First-principles data

formula, space group, system, method, remark, result, measured
CI5NS2, #2, -, HSE06+D3, -, calculated minimum direct band gap 2.483 eV, -
face-centered cubic Ar, -, -, HSE06+D3, -, calculated minimum direct band gap 10.17 eV; directionally averaged hole effective mass (harmonic mean) 3.548 m_e, band gap = 14.2 eV (fcc)
Ta2SnO6, C2/m, "-2.4% biaxial strain in the (001) plane, other dimensions held", TM, -, calculated minimum direct band gap 2.477 eV, -
TaYN2O, #99, under 5 GPa, TPSSh, -, calculated minimum direct band gap 1.900 eV, "TaYN2O (alloy, Pnma) at ambient pressure: band gap = 2.1 eV (diffuse reflectance)"
ZnCd3S2Te2, #6, -, PBE0, -, calculated minimum direct band gap 1.726 eV, -
Li2InGaSSe3, P1, -, rVV10, -, calculated minimum direct band gap 1.853 eV, -
BaS6, C2/c, -, HSE12s, -, calculated minimum direct band gap 1.824 eV, -
CaRbH3, #221, ε_biax = +2.4% in the (001) plane, HSE03, -, "calculated minimum direct band gap 4.206 eV; E(ε) − E(0) 4.052 meV per atom; average in-plane normal stress (+ tensile, − compressive) 1.300 GPa", -
beta-Si3N4, #176, -2.4% [0001] uniaxial strain, HSE06@PBE, -, calculated minimum direct band gap 6.382 eV, "unstrained Si3N4 (c (cubic), Fd-3m): band gap = 4.8 eV"
PbCs2ClI3, #71, -, DFT (r2SCAN), -, calculated minimum direct band gap 2.314 eV, -
ZrHf4S6Se4, #156, under 0.5 GPa, r²SCAN+D3(BJ), -, calculated minimum direct band gap 1.547 eV, -
BeNa2GeP2, #156, -, DFT (r2SCAN), -, calculated minimum direct band gap 2.018 eV, -
C2HgN2Se2, P21/c, -1% uniaxial strain along [010], HSE06+D3, -, calculated minimum direct band gap 3.393 eV; E(ε) − E(0) 0.119 meV per atom; uniaxial stress σ (positive in tension) -0.099 GPa, -
C4S6, #14, under 6 GPa, HSE06+D3(BJ), -, calculated minimum direct band gap 1.715 eV, -
Cd6S2SeTe3, #8, "biaxially strained by +2% in the (001) plane, cell otherwise fixed", HSEsol, -, calculated minimum direct band gap 1.058 eV, -
scheelite-type MoCaO4, #88, -, GLLB-SC, -, calculated minimum direct band gap 5.747 eV, "band gap = 4.5 eV (tetragonal scheelite, single crystal, optical absorption)"
Ne, #225, under 4.5 GPa, revTPSS, -, calculated minimum direct band gap 13.25 eV, "Ne (solid, Fm-3m) at ambient pressure: band gap = 21.42 eV (Wannier exciton series limit, exciton absorption spectra)"
beta-MoMgO4, -, ε_biax = -0.75% in the (001) plane, PBEsol0, -, calculated minimum direct band gap 6.103 eV, "MoMgO4 (C2/m): optical gap = 4.97 eV (the energy at which the edge's Urbach tails converge, from 100 to 500 K, by optical absorption, on a single crystal)"
PtTi2Se6, #12, under 3 GPa, HISS, doubtful, calculated minimum direct band gap 0.260 eV, -
CTe2, #72, -, HSE06+D3(BJ), doubtful: the gap is so narrow that the bands may be crossed or inverted, calculated minimum direct band gap 0.024 eV, -
PbTl2HgBr4, #12, ε_biax = -1.5% in the (100) plane, GLLB-SC, -, calculated minimum direct band gap 3.679 eV, -
C4H11NO2S, #31, -, evGW0@r²SCAN, -, calculated minimum direct band gap 9.836 eV, -
β-InSe, #194, -, PBEsol+D3(BJ), -, calculated minimum direct band gap 0.394 eV, band gap = 1.28 eV
B5AlN4P2, R3, -, DFT (LDA), -, calculated minimum direct band gap 2.551 eV, -
NbMg2N3, #15, in the unit cell of Mg2SbN3, DFT (r2SCAN), -, calculated minimum direct band gap 2.295 eV, -
ZnLiKO2, #12, +1.2% [001] uniaxial strain, hybrid DFT (HSE06), -, calculated minimum direct band gap 3.940 eV, -
PtS2Cl6, #2, under 1 GPa, B3PW91, -, calculated minimum direct band gap 3.408 eV, -
CdMgCa4P2As2, #8, ε_biax = +0.5% in the (001) plane, r²SCANh, -, calculated minimum direct band gap 2.250 eV, -
open-framework Si (Si24), -, +1.6% [001] uniaxial strain, DFT (PBEsol), -, calculated minimum direct band gap 0.505 eV, "unstrained Si (Cmcm): smallest direct gap = 1.39 eV (powder, optical absorption edge)"
AlSeCl, #59, under 1 GPa, GLLB-SC, -, calculated minimum direct band gap 2.725 eV, -
antiperovskite SnCa3O, -, ε_biax = +0.75% in the (110) plane, GW (G₀W₀@r²SCAN), -, calculated minimum direct band gap 0.780 eV, -
BaAs2H8, #12, -, rev-vdW-DF2, -, calculated minimum direct band gap 1.784 eV, -